First-principles data

formula; space group; system; theory; result; expt.
delta′-NbN; P63/mmc; -; LDA; "D(E) averaged from about 0.2 eV below to about 0.2 eV above E_F 0.311 states/eV per atom; average electron speed at the Fermi level 4.362 10⁵ m/s; G_H 199.7 GPa; modulus of elasticity (Hill average) 501.9 GPa; total energy with respect to the WC structure type 151.7 meV per atom; isotropic Poisson ratio (VRH) 0.257"; "NbN (hexagonal epsilon-NbN, P63/mmc): Poisson's ratio 0.272 (ceramic, 300 K, ultrasonic interferometry); NbN (hexagonal): Young's modulus 480 GPa; NbN (phase not stated): shear modulus 156 GPa (isotropic average)"
CdZn5O6; #156; under biaxial strain of -0.5% in the (0001) plane; MACE-MPA-0 (machine-learned potential); "strain-induced change in total energy 0.370 meV per atom; mean in-plane normal stress in the tension-positive convention -0.911 GPa"; -
HfCo2PdSi4; #6; -; PBE; E_form -0.41 eV/atom; -
HfMn4Al8; #139; -; LDA; D(E) averaged from about 0.4 eV below to about 0.4 eV above E_F 0.702 states/eV per atom; -